DFT (PBE) run on InCuAu2Sn2 [Immm] finished: DOS within ~0.2 eV of E_F = 0.387 states/eV per atom
rev-vdW-DF2 run on WSnSe4 [Pmn21] finished: volume per atom = 25 Å³ per atom
DFT (PBE) run on Ga3As2Sb [Cm], under uniaxial strain of -0.8% in the [001] direction finished: volume per atom = 26 Å³ per atom
DFT (LDA) run on TaMoS2Se2 [P3m1] (remark: doubtful) finished: DOS within ~0.4 eV of E_F = 0.349 states/eV per atom
PET-OMat-S+D3(BJ) (machine-learned potential) run on BiSb3Te6 [R3m], under uniaxial strain of -1.2% in the [1-100] direction finished: E(ε) − E(0) = 0.539 meV/atom, applied uniaxial stress (σ > 0 for tension) = -0.420 GPa
GFN1-xTB (tight binding) run on Al4PAs2Sb [Pmm2], in the Ga4PAs2Sb lattice finished: lowest optical phonon frequency at Γ (imaginary shown as negative) = 45.69 cm-1
PET-OMat-S (machine-learned potential) run on Ru3Nb2N5 [R-3m] finished: volume per atom = 10 Å³ per atom
DFT (PBE) run on rorisite (CaFCl) [P4/nmm] (remark: without LO-TO splitting) finished: ω_max(Γ) = 328 cm-1
GLLB-SC run on MoSeTe [P-6m2], under biaxial strain of -2.25% in the (0001) plane finished: calculated direct band gap = 0.966 eV
DFT (r2SCAN) run on tetragonal zirconia finished: K_0 = 190 GPa; vs lab value: ZrO2 (P21/c): bulk modulus 159 GPa (powder, 298 K, synchrotron X-ray diffraction under hydrostatic pressure)
DFT (PBEsol) run on Pb2HfZrO6 [P4/mmm] finished: calculated direct band gap = 2.325 eV
DFT (r2SCAN) run on CoWP [Pnma], +1.2% shear strain between [010] and [001] finished: calculated band gap E_g = 0.0 eV